Formula  Theory  Shear modulus (Hill average) [GPa]  Young's modulus (Hill average) [GPa]  Elastic constant C11 [GPa]  Elastic constant C12 [GPa]  Elastic constant C13 [GPa]  experimental value
hexagonal boron nitride  DFT-LDA  102.3  252.0  950.2  238.9  0.42  Young's modulus = 33.9 GPa (hexagonal, ceramic, 296 K, hot-pressed, anisotropic, perpendicular direction), C11 = 788 GPa (hexagonal layered, Brillouin scattering), C12 = 169 GPa (single crystal, 300 K); BN (zincblende, F-43m): shear modulus = 410 GPa (ceramic, resonance ultrasound spectroscopy with micromechanics correction)